Computed values

ordered Zr0.25Ti0.75Si (P21/m), uniaxial strain ε = +2.25% along [010] by PBEsol => volume 15.4 Å³ per atom
wurtzite AlN (P63mc) by PET-MAD-S 1.6 (machine-learned potential) => volume 10.4 Å³ per atom; vs measured: volume = 10.43 Å³/atom (diffraction)
beta′-RuNb by r2SCAN => volume 16.0 Å³ per atom; vs measured: volume = 15.21 Å³/atom (diffraction)
GaAlSb2 (P-4m2) by PBE => volume 30.1 Å³ per atom